Computed values

## Sr2NbN3 (C2/c)
r2SCAN meta-GGA results
calculated E_g (direct): 2.78 eV

## Ba3CaGe2O8 (P-3m1)
r2SCAN meta-GGA results
calculated E_g (direct): 5.07 eV

## IO2F (P212121)
r2SCAN+rVV10 results
calculated E_g (direct): 3.53 eV
calculated band gap in the presence of spin-orbit coupling: 3.10 eV

## TlAgS (Pnma)
r2SCAN meta-GGA results
calculated E_g (direct): 0.65 eV
calculated band gap in the presence of spin-orbit coupling: 0.56 eV

## AgAlSiS4 (I-4)
r2SCAN meta-GGA results
calculated E_g (direct): 3.52 eV

## ordered ZnSn0.5Si0.5N2 (I-4)
r2SCAN meta-GGA results
calculated E_g (direct): 1.96 eV
calculated band gap in the presence of spin-orbit coupling: 1.83 eV

## Hg2SO4 (P2/c)
r2SCAN+rVV10 results
calculated E_g (direct): 3.15 eV
calculated band gap in the presence of spin-orbit coupling: 2.40 eV

## IrSbS4 (C2/m)
r2SCAN+rVV10 results
calculated E_g (direct): 1.46 eV
calculated band gap in the presence of spin-orbit coupling: 1.19 eV

## MnCr2O8 (P-3)
r2SCAN+U+rVV10 results
calculated E_g (direct): 1.81 eV

## Pb5Zr3Ti2O15 (Cmm2)
r2SCAN meta-GGA results
calculated E_g (direct): 3.10 eV
calculated band gap in the presence of spin-orbit coupling: 2.53 eV

## AgAlS2 (Pna21)
r2SCAN meta-GGA results
calculated E_g (direct): 2.67 eV
measured: AgAlS2 (I-42d): band gap 3.13 eV (single crystal, room-temperature gap)

## dwornikite (NiSO4·H2O)
r2SCAN+U results
calculated E_g (direct): 4.35 eV